NbRuSi (space group F-43m); DFT-r2SCAN; formation energy: -0.38 eV atom⁻¹
zinc-blende InP (space group F-43m); GW (G0W0@PBE); calculated direct band gap: 1.280 eV [observed: band gap 1.42 eV (zincblende)]
TiHfCN (space group P4/mmm); PET-OMat-S (machine-learned potential); atomic volume: 11.1 Å^3/atom
VN (space group P-62m); PET-MAD-S 1.6 (machine-learned potential); atomic volume: 9.3 Å^3/atom [observed: VN (Fm-3m): volume 8.79 Å³/atom (diffraction)]
Pb2CdTe3 (space group P-3m1); PET-OMat-S (machine-learned potential); G_VRH: 12.20 GPa; Young's modulus (Voigt–Reuss–Hill average): 33.15 GPa; elastic stiffness constant C11: 53.44 GPa; elastic stiffness constant C12: 32.66 GPa; elastic stiffness constant C13: 31.75 GPa; elastic stiffness constant C33: 53.53 GPa
BPS4 (space group I-4); DFT-PBEsol; atomic volume: 18.5 Å^3/atom [observed: BPS4 (I222): volume 22.15 Å³/atom (diffraction)]
TaWSi4 (space group P4/mmm); DFT-PBE; atomic volume: 14.2 Å^3/atom
α-LiAlO2 (space group R-3m), +1.6% biaxial strain in the (11-20) plane; DFT-PBEsol; unit cell dimension c: 14.43 angstrom; mass density: 3.302 g cm⁻³; average nearest-neighbor distance ⟨dNN⟩: 1.971 angstrom; min. O–1NN distance: 1.919 angstrom; first-shell O bond distance (max.): 2.144 angstrom; strain along the (11-20) plane normal: -0.431 % [observed: unstrained LiAlO2 (α, R-3m): a = 2.799, c = 14.18 Å, density 3.401 g/cm³]
AlCl3 (space group R-3c); DFT (LDA); calculated direct band gap: 3.259 eV
Sr3Ga3Si2GeH3 (space group R3); DFT-PBEsol; me*: 0.28 mₑ
ordered In0.5Al0.5P (space group P-4m2); HSE06@PBE; calculated direct band gap: 2.138 eV [observed: In0.5Al0.5P (alloy, F-43m): smallest direct gap 2.69 eV (film, 5 K)]
Si2GeSn (space group P-4m2), +2% biaxial strain in the (001) plane; DFT (LDA); atomic volume: 24.0 Å^3/atom
Ti2RuAl (space group P4/mmm); DFT-PBEsol; formation energy: -0.50 eV atom⁻¹
zinc-blende CdTe; Stillinger-Weber (force field); B0: 28 GPa [observed: bulk modulus 42 GPa (zincblende, powder, high-pressure XRD)]
CaAlSiH (space group P3m1); DFT-r2SCAN; calculated direct band gap: 1.534 eV
NaCl-type CsF; DFT (LDA); me*: 0.39 mₑ
ordered Sc0.5Ga0.5N (space group P3m1), keeping the ScInN2 lattice; GW (G0W0@PBE); calculated direct band gap: 2.158 eV
GaBP2 (space group R3m), +1% biaxial strain in the (0001) plane; PBE0@PBE; calculated direct band gap: 2.649 eV
β-Sn (space group I4_1/amd); DFT-r2SCAN; atomic volume: 27.6 Å^3/atom [observed: volume 27.06 Å³/atom (298 K, diffraction)]
diamond (C), +0.8% (001) biaxial strain; GFN1-xTB (tight binding); atomic volume: 5.6 Å^3/atom [observed: unstrained C (Fd-3m): volume 5.67 Å³/atom (293 K, diffraction)]
Si2CSn (space group Fmm2), +2% [001] uniaxial strain; LAK; atomic volume: 19.3 Å^3/atom
Zr3MoAl2N2 (space group P3m1); MACE-MPA-0 (machine-learned potential); lowest optical phonon frequency at Γ (imaginary shown as negative): 63.89 cm⁻¹
LuRu2Si2 (space group I4/mmm); LAK; N(E) within ~0.2 eV of EF: 0.468 states/eV per atom
HfSiC2 (space group R3m), -2% [0001] uniaxial strain; DFT-PBEsol (remark: doubtful); harmonic mean of the directional hole effective masses: 1.286 mₑ